With r2SCAN, we obtain for the (010) orthorhombic TaNb2CN2 surface (space group Imm2) (film thickness 4.4 Å) a surface energy per unit area of 1.37 J/m².
Calculations on m-HfO2 with LDA yield a computed minimum direct band gap of 4.026 eV. In the lab, HfO2 (P21/c) shows a smallest direct gap of 5.61 eV (monoclinic, powder, 300 K, diffuse reflectance).
With SevenNet-l3i5+D3(BJ) (machine-learned potential), we obtain for a sheet of monoclinic InSe (space group C2/m) (3 layers) an energy of cleavage of 0.48 J/m².
Calculations on the (100) surface of Sn2ZnO3 (space group C2/m) (4.4 Å film) with r2SCAN yield a mean nearest-neighbour distance of 2.015 Å, a slab thickness between the outermost nuclei of 3.145 Å and a closest atom–atom distance of 1.976 Å.